{"compound": "CaCuP2 (001)", "space_group": "Cmcm, #63", "system": "12.8 Å thick", "method": "PBEsol", "remark": "doubtful: the cells may differ in a second way, such as a distortion that only some of them made, so their differences needn't come from the stated change", "E_vac − E_F [eV]": 4.0}
{"compound": "FeSi2", "space_group": "Cmce", "experiment": "band gap 0.81 eV (beta (orthorhombic), single crystal, 70 K, optical transmission)", "method": "HSE12", "theoretical widest gap in the density of states around E_F [eV]": 2.039, "theoretical ε(lowest unoccupied) − ε(highest occupied) [eV]": 2.039}
{"compound": "Zr3Ti2Ag (110)", "space_group": "P4/mmm, #123", "system": "4.3 Å thick", "method": "HSE06", "density of states N(E) averaged over approximately E_F ± 0.2 eV [states/eV per atom]": 0.783}
{"compound": "Ga2SSe2", "space_group": "Imm2, #44", "system": "neutral Se on the S site, simulation box of 45 atoms", "method": "DSH", "theoretical widest gap in the density of states around E_F [eV]": 2.719, "theoretical ε(lowest unoccupied) − ε(highest occupied) [eV]": 2.719}
{"compound": "CdS", "space_group": "Pmmn", "system": "(010) surface, 6.4 Å film", "experiment": "bulk CdS (wurtzite, zincblende): band gap 2.42 eV (300 K, direct)", "method": "r2SCAN", "theoretical band-gap energy [eV]": 2.1}
{"compound": "TlSbO3", "space_group": "R-3, #148", "system": "Cl substitutional on O, 1 of 18 replaced", "method": "PBEsol", "cell spin magnetic moment [μB]": 1, "maximum local spin moment [μB]": 0.152}
{"compound": "Mn5Ga6", "space_group": "Immm", "system": "(001) surface, 5.9 Å film", "method": "HSE06", "theoretical band-gap energy [eV]": 0.0}
{"compound": "LaAg9Zn3", "space_group": "P-1", "system": "Cd substituting for Ag (10-fold site), 1 in 18", "method": "PBEsol", "density of states N(E) averaged over approximately E_F ± 0.4 eV [states/eV per atom]": 0.410}